DFT results

Formula, Symmetry, lab value, Theory, V/N [Å^3/atom]
CoNi5Al9, R3, -, DFT (r2SCAN), 13.5
Ir4Sb4Te3S, R3, -, DFT (r2SCAN), 21.5
La2PdGa10, I4/mmm, -, PET-OMat-S (machine-learned potential), 20.2
K2Li2TiS4, P1, -, DFT (r2SCAN), 24.1
ScRhSi3, Cmmm, -, DFT (r2SCAN), 16.5
Ca2PtPd, Fm-3m, -, DFT (r2SCAN), 21.0
Ru (ruthenium), R-3m, Ru (P63/mmc): volume = 13.55 Å³/atom (diffraction), rev-vdW-DF2, 13.8
Ca2AlGeAs, P21/m, -, SevenNet-0 (machine-learned potential), 24.9
NiCuSb2, P-3m1, volume = 18.26 Å³/atom (diffraction), DFT (r2SCAN), 18.3
La2ZnVO6, R-3, -, PET-OMat-S (machine-learned potential), 12.5
In4AlP4Sb, Cm, -, MACE-MPA-0 (machine-learned potential), 26.9
In4GaAsSb4, I-4m2, -, DFT (r2SCAN), 32.6
BaCa3La2N4, Pm, -, rev-vdW-DF2, 23.1
Y5Te, P4/mmm, -, DFT (PBEsol), 29.4
Zr3Pd2Pt2As4, Fmm2, -, DFT (r2SCAN), 20.6
Ga3AlBAs5, Cm, -, hybrid DFT (HSE06), 20.8
La2SbBr2, P-3m1, -, r2SCAN+D3(BJ), 34.7
MgCu2SiS2TeSe, Cm, -, optPBE-vdW, 22.3
NaLi3Be4Sb4, I4mm, -, DFT (r2SCAN), 19.1
SrMgSi4, P6/mmm, -, DFT (PBEsol), 19.1
antifluorite dimagnesium carbide, -, -, WC, 13.3
vacancy-ordered double perovskite cesium hafnium bromide, -, -, DFT (r2SCAN), 36.7
Ge3Si, P21/m, -, DFT (PBEsol), 22.0
Sc6Ru5, Immm, -, DFT (r2SCAN), 17.7